Co<sub>3</sub>IrO<sub>6</sub> (space group R3, no. 146) / hybrid DFT (HSE06) / HSE06 band gap 0.82 eV
AgCrS<sub>2</sub> (space group R3m, no. 160) / hybrid DFT (HSE06) / HSE06 band gap 2.04 eV
NaNi<sub>2</sub>O<sub>4</sub> (space group R-3m, no. 166) / hybrid DFT (HSE06) / HSE06 band gap 1.48 eV
La2NiO4 (space group Cmce) / hybrid DFT (HSE06) / HSE06 band gap 3.42 eV; vs experiment: band gap 4.0 eV (charge-transfer gap from optical and X-ray absorption spectra)
LiEuAlF6 (space group F-43m) / hybrid DFT (HSE06) / HSE06 band gap 4.53 eV
Fe<sub>2</sub>Li<sub>3</sub>O<sub>5</sub> (space group C2/m, no. 12) / hybrid DFT (HSE06) / HSE06 band gap 1.51 eV
Li<sub>2</sub>MnO<sub>4</sub>Ti (space group I-4m2, no. 119) / hybrid DFT (HSE06) / HSE06 band gap 1.34 eV
CoK<sub>2</sub>MnO<sub>4</sub> (space group I-4, no. 82) / hybrid DFT (HSE06) / HSE06 band gap 1.18 eV
CrF<sub>3</sub>K (space group P3<sub>1</sub>21, no. 152) / hybrid DFT (HSE06) / HSE06 band gap 3.25 eV
TiNi2ZnSb2 (space group R3m) / hybrid DFT (HSE06) / HSE06 band gap 0.09 eV
A-site-ordered perovskite Cu<sub>3</sub>LaMn<sub>4</sub>O<sub>12</sub> / hybrid DFT (HSE06) / HSE06 band gap 0.00 eV
CoO<sub>2</sub> (space group Pnma, no. 62) / hybrid DFT (HSE06) / HSE06 band gap 1.46 eV
Eu<sub>2</sub>F<sub>3</sub>H (space group Pmn2<sub>1</sub>, no. 31) / hybrid DFT (HSE06) / HSE06 band gap 3.22 eV
Ba<sub>2</sub>FeNiO<sub>6</sub> (space group R-3m, no. 166) / hybrid DFT (HSE06) / HSE06 band gap 1.91 eV
AgCuF<sub>6</sub>K<sub>2</sub> (space group P2<sub>1</sub>/c, no. 14) / hybrid DFT (HSE06) / HSE06 band gap 1.18 eV
O<sub>6</sub>Os<sub>2</sub>Ra (space group Fd-3m, no. 227) / hybrid DFT (HSE06) / HSE06 band gap 1.69 eV
Fe<sub>3</sub>O<sub>11</sub>S<sub>2</sub>Tl<sub>2</sub> (space group P321, no. 150) / hybrid DFT (HSE06) / HSE06 band gap 0.94 eV
FeO<sub>3</sub>Rh (space group P6<sub>3</sub>/mmc, no. 194) / hybrid DFT (HSE06) / HSE06 band gap 2.31 eV
α-FeHO<sub>2</sub> / hybrid DFT (HSE06) / HSE06 band gap 3.34 eV
AlO<sub>6</sub>OsSr<sub>2</sub> (space group C2, no. 5) / hybrid DFT (HSE06) / HSE06 band gap 2.33 eV
Zn2CoMnO4 (space group Pm) / hybrid DFT (HSE06) / HSE06 band gap 1.22 eV
Rb2FeTiO4 (space group Cmc21) / hybrid DFT (HSE06) / HSE06 band gap 2.91 eV
BrY (space group P4/nmm, no. 129) / hybrid DFT (HSE06) / HSE06 band gap 0.63 eV
Fe<sub>3</sub>O<sub>6</sub>V (space group Pc, no. 7) / hybrid DFT (HSE06) / HSE06 band gap 2.29 eV